First-principles data

According to PBE+D3(BJ), Ga3InO6 [R3] has a theoretical smallest direct gap of 2.269 eV. When In0.5Ga1.5O3 (alloy, monoclinic beta-Ga2O3 type (dominant), C2/m) is measured, the band gap is 4.55 eV (film). According to WC, HfSnO4 [Cmmm] has a theoretical band gap of 2.05 eV. At the PET-OMat-S+D3(BJ) (machine-learned potential) level, delafossite AgInO2 [R-3m] shows a lowest optical phonon at the zone centre (negative if imaginary) of 77.86 cm⁻¹. According to DFT (PBEsol), Ca2Cd6SiGe [P4mm] (-0.8% uniaxial strain along [001]) has a volume of 22.9 Å³/atom.